{"compound": "rutile TiO2", "space_group": "P42/mnm", "method": "PBE", "average volume per atom [Å3/atom]": 10.7, "observed": "volume = 10.41 Å³/atom (diffraction)"}
{"compound": "Ti2TaCo3", "space_group": "P4/mmm", "system": "keeping the Ti2TaRu3 lattice", "method": "PBEsol", "electronic density of states near the Fermi level (within about 0.2 eV) [states/eV per atom]": 1.018, "spin polarization P close to the Fermi level [%]": 34.68, "largest local magnetic moment (spin contribution) [μ_B]": 1.211}
{"compound": "NaLaI4", "space_group": "Pmc21", "method": "LDA", "length of lattice vector a [Å]": 4.671, "length of lattice vector b [Å]": 8.080, "c [Å]": 11.68, "density [g cm⁻³]": 5.042, "average distance from each atom to its closest neighbor [Å]": 3.154}
{"compound": "BaAg2SnSe4", "space_group": "I222", "method": "HSE06@PBE", "calculated energy gap [eV]": 0.92, "observed": "band gap = 1.42 eV (298 K, diffuse reflectance)"}
{"compound": "MgZn2Se3", "space_group": "P3m1", "system": "keeping the MgZn2S3 lattice", "method": "mBJ", "hole conductivity effective mass (directional harmonic mean) [m0]": 0.561}
{"compound": "V4NbC5", "space_group": "I4/mmm", "method": "PET-OMat-S (machine-learned potential)", "isotropic shear modulus μ (Hill approximation) [GPa]": 186.4, "Young's modulus (Voigt–Reuss–Hill average) [GPa]": 455.9, "elastic modulus C11 [GPa]": 522.5, "elastic modulus C12 [GPa]": 183.4, "elastic modulus C13 [GPa]": 123.3, "elastic modulus C33 [GPa]": 563.6}
{"compound": "ordered Zn0.5Cd0.5SiO3", "space_group": "R3", "system": "at 10 GPa", "method": "LDA", "calculated energy gap [eV]": 3.80}
{"compound": "RbYCdN2", "space_group": "P-4m2", "method": "PBE", "calculated smallest direct gap [eV]": 1.226}
{"compound": "GeSiO4", "space_group": "C2221", "method": "rigid-ion Morse (force field)", "average volume per atom [Å3/atom]": 18.5}
{"compound": "Nb5O12", "space_group": "C2", "system": "(100) plane strained biaxially by +1.6%, remaining dimensions unchanged", "method": "PBE", "strain energy [meV per atom]": 3.352, "average of the two in-plane principal stresses (tension taken as positive) [GPa]": 1.882}
{"compound": "paratellurite (tellurium dioxide)", "method": "r2SCAN", "remark": "doubtful", "hole conductivity effective mass (directional harmonic mean) [m0]": 2.350}
{"compound": "YCr2Fe4Ge6", "space_group": "Cmcm", "method": "PBE", "largest local magnetic moment (spin contribution) [μ_B]": 1.960}
{"compound": "Li2AgCl3", "space_group": "C2/m", "method": "PBE", "remark": "doubtful", "hole conductivity effective mass (directional harmonic mean) [m0]": 1.302}
{"compound": "LiNi3Cu3Ga", "space_group": "Amm2", "method": "r2SCAN", "density [g cm⁻³]": 8.154, "average distance from each atom to its closest neighbor [Å]": 2.479, "length of lattice vector a [Å]": 4.092, "length of lattice vector b [Å]": 5.041, "c [Å]": 8.755, "mean bond length between the Ga site and its 12 nearest neighbours [Å]": 2.524}
{"compound": "hexagonal BaVS3", "space_group": "P63/mmc", "method": "r²SCAN+rVV10", "net magnetization [Bohr magnetons per atom]": 0.20}
{"compound": "GaAlP2", "space_group": "P-4m2", "system": "+1.5% biaxial strain in the (001) plane", "method": "MACE-MPA-0 (machine-learned potential)", "strain energy [meV per atom]": 3.331, "average of the two in-plane principal stresses (tension taken as positive) [GPa]": 1.696}